Simulation summary

Boltzmann equation in r2SCAN run on sulvanite-type copper tantalum selenide finished: relative coherence contribution to the lattice thermal conductivity at 300 K (BTE, r2SCAN) = 1.65 %, lattice thermal conductivity anisotropy ratio κ_max/κ_min at 300 K (BTE, r2SCAN) = 1.00, minimum principal component of κph(300 K) from the BTE at the r²SCAN level = 5.66 W/m-K, mean phonon Γ/ω at 300 K (r2SCAN BTE) = 1.93 %, average lattice thermal conductivity at 300 K (r2SCAN) = 5.66 W/m-K
Boltzmann equation in r2SCAN+rVV10 run on In2Ag2GeS6 (Cc, monoclinic) finished: relative coherence contribution to the lattice thermal conductivity at 300 K (BTE, r2SCAN) = 22.63 %, lattice thermal conductivity anisotropy ratio κ_max/κ_min at 300 K (BTE, r2SCAN) = 1.53, minimum principal component of κph(300 K) from the BTE at the r²SCAN level = 0.52 W/m-K, mean phonon Γ/ω at 300 K (r2SCAN BTE) = 4.74 %, average lattice thermal conductivity at 300 K from the Boltzmann transport equation with r2SCAN = 0.65 W/m-K, average κ_lat (r2SCAN+vdW, 300 K, grain size 20 nm) = 0.346 W/m-K
Boltzmann equation in r2SCAN+rVV10 run on NaGaTe2 (I4/mcm) finished: relative coherence contribution to the lattice thermal conductivity at 300 K (BTE, r2SCAN) = 10.32 %, lattice thermal conductivity anisotropy ratio κ_max/κ_min at 300 K (BTE, r2SCAN) = 3.72, minimum principal component of κph(300 K) from the BTE at the r²SCAN level = 0.56 W/m-K, mean phonon Γ/ω at 300 K (r2SCAN BTE) = 5.47 %, average lattice thermal conductivity at 300 K from the Boltzmann transport equation with r2SCAN = 1.07 W/m-K
Boltzmann equation in r2SCAN+rVV10 run on 3R-molybdenum diselenide finished: relative coherence contribution to the lattice thermal conductivity at 300 K (BTE, r2SCAN) = 0.07 %, κL,max/κL,min (r2SCAN+vdW, 300 K) = 19.7, minimum principal component of κph(300 K) from the BTE at the r²SCAN level = 2.51 W/m-K, mean phonon Γ/ω (r2SCAN+vdW, 300 K) = 0.3 %, average lattice thermal conductivity at 300 K from the Boltzmann transport equation with r2SCAN = 33.92 W/m-K [experiment: MoSe2 (P63/mmc): thermal conductivity 35 W/(m K) (in the basal plane, 295 K, time-domain thermoreflectance)]
Boltzmann equation in r2SCAN run on Li2PbGeO4 (I-42m) finished: relative coherence contribution to the lattice thermal conductivity at 300 K (BTE, r2SCAN) = 18.26 %, lattice thermal conductivity anisotropy ratio κ_max/κ_min at 300 K (BTE, r2SCAN) = 1.42, κ_lat along the lowest-conductivity axis (T = 300 K, r²SCAN) = 1.92 W/m-K, mean phonon Γ/ω at 300 K (r2SCAN BTE) = 5.63 %, average lattice thermal conductivity at 300 K from the Boltzmann transport equation with r2SCAN = 2.45 W/m-K
Boltzmann equation in r2SCAN+rVV10 run on BaSiN2 (Cmce, orthorhombic) finished: relative coherence contribution to the lattice thermal conductivity at 300 K (BTE, r2SCAN) = 2.84 %, lattice thermal conductivity anisotropy ratio κ_max/κ_min at 300 K (BTE, r2SCAN) = 2.22, minimum principal component of κph(300 K) from the BTE at the r²SCAN level = 4.76 W/m-K, mean phonon Γ/ω at 300 K (r2SCAN BTE) = 1.19 %, average lattice thermal conductivity at 300 K from the Boltzmann transport equation with r2SCAN = 8.51 W/m-K
Boltzmann equation in r2SCAN run on scandium dioxide (ScO2) (C2/m, monoclinic) finished: relative coherence contribution to the lattice thermal conductivity at 300 K (BTE, r2SCAN) = 1.03 %, κph anisotropy (most conductive over least conductive direction) at T = 300 K in r2SCAN = 1.18, κ_lat along the lowest-conductivity axis (T = 300 K, r²SCAN) = 22.35 W/m-K, mean phonon Γ/ω (r2SCAN, 300 K) = 0.8 %, average lattice thermal conductivity at 300 K from the Boltzmann transport equation with r2SCAN = 24.40 W/m-K
Boltzmann equation in r2SCAN+D4 run on IO3 (P-1) finished: relative coherence contribution to the lattice thermal conductivity at 300 K (BTE, r2SCAN) = 6.45 %, average lattice thermal conductivity at 300 K from the Boltzmann transport equation with r2SCAN = 3.36 W/m-K, mean phonon Γ/ω (r2SCAN+vdW, 300 K) = 1.9 %, minimum principal component of κph(300 K) from the BTE at the r²SCAN level = 1.48 W/m-K, κL,max/κL,min (r2SCAN+vdW, 300 K) = 3.34
Boltzmann equation in r2SCAN+rVV10 run on Mn5O8 (C2/m, monoclinic) finished: relative coherence contribution to the lattice thermal conductivity at 300 K (BTE, r2SCAN) = 3.00 %, mean phonon Γ/ω at 300 K (r2SCAN BTE) = 1.10 %
Boltzmann equation in r2SCAN run on Nd3NSe3 (Pnma, orthorhombic) finished: relative coherence contribution to the lattice thermal conductivity at 300 K (BTE, r2SCAN) = 8.43 %, lattice thermal conductivity anisotropy ratio κ_max/κ_min at 300 K (BTE, r2SCAN) = 3.18, minimum principal component of κph(300 K) from the BTE at the r²SCAN level = 0.95 W/m-K, mean phonon Γ/ω at 300 K (r2SCAN BTE) = 1.39 %, average lattice thermal conductivity at 300 K (r2SCAN) = 1.79 W/m-K
Boltzmann equation in r2SCAN+rVV10 run on AgSrTeF (P4/nmm, tetragonal) finished: relative coherence contribution to the lattice thermal conductivity at 300 K (BTE, r2SCAN) = 14.26 %, lattice thermal conductivity anisotropy ratio κ_max/κ_min at 300 K (BTE, r2SCAN) = 1.44, minimum principal component of κph(300 K) from the BTE at the r²SCAN level = 0.73 W/m-K, mean phonon Γ/ω at 300 K (r2SCAN BTE) = 7.94 %, mean phonon thermal conductivity κph at 300 K calculated using r2SCAN with van der Waals corrections = 0.948 W/m-K
Boltzmann equation in r2SCAN run on chalcopyrite magnesium silicon arsenide finished: relative coherence contribution to the lattice thermal conductivity at 300 K (BTE, r2SCAN) = 1.00 %, lattice thermal conductivity anisotropy ratio κ_max/κ_min at 300 K (BTE, r2SCAN) = 1.01, minimum principal component of κph(300 K) from the BTE at the r²SCAN level = 21.06 W/m-K, mean phonon Γ/ω at 300 K (r2SCAN BTE) = 0.50 %, average lattice thermal conductivity at 300 K from the Boltzmann transport equation with r2SCAN = 21.16 W/m-K
Boltzmann equation in r2SCAN run on In2MgN2 (R-3m, rhombohedral) finished: relative coherence contribution to the lattice thermal conductivity at 300 K (BTE, r2SCAN) = 1.69 %, lattice thermal conductivity anisotropy ratio κ_max/κ_min at 300 K (BTE, r2SCAN) = 1.07, minimum principal component of κph(300 K) from the BTE at the r²SCAN level = 9.25 W/m-K, mean phonon Γ/ω (r2SCAN, 300 K) = 2.8 %, average lattice thermal conductivity at 300 K (r2SCAN) = 9.68 W/m-K
Boltzmann equation in r2SCAN run on Al2CuAgO4 (P-6m2, hexagonal) finished: relative coherence contribution to the lattice thermal conductivity at 300 K (BTE, r2SCAN) = 0.59 %, lattice thermal conductivity anisotropy ratio κ_max/κ_min at 300 K (BTE, r2SCAN) = 1.33, minimum principal component of κph(300 K) from the BTE at the r²SCAN level = 33.94 W/m-K, mean phonon Γ/ω at 300 K (r2SCAN BTE) = 1.37 %, average lattice thermal conductivity at 300 K (r2SCAN) = 41.5 W/m-K
Boltzmann equation in r2SCAN run on Mg2GaPN4 (Pmn21) finished: relative coherence contribution to the lattice thermal conductivity at 300 K (BTE, r2SCAN) = 0.49 %, lattice thermal conductivity anisotropy ratio κ_max/κ_min at 300 K (BTE, r2SCAN) = 1.52, minimum principal component of κph(300 K) from the BTE at the r²SCAN level = 33.07 W/m-K, mean phonon Γ/ω at 300 K (r2SCAN BTE) = 0.56 %, average lattice thermal conductivity at 300 K (r2SCAN) = 43.4 W/m-K
Boltzmann equation in r2SCAN run on β-iron disilicide finished: relative coherence contribution to the lattice thermal conductivity at 300 K (BTE, r2SCAN) = 2.73 %, lattice thermal conductivity anisotropy ratio κ_max/κ_min at 300 K (BTE, r2SCAN) = 1.02, minimum principal component of κph(300 K) from the BTE at the r²SCAN level = 26.59 W/m-K, mean phonon Γ/ω (r2SCAN, 300 K) = 0.3 %, average lattice thermal conductivity at 300 K from the Boltzmann transport equation with r2SCAN = 26.91 W/m-K [experiment: thermal conductivity 11.5 W/(m K) (293 K)]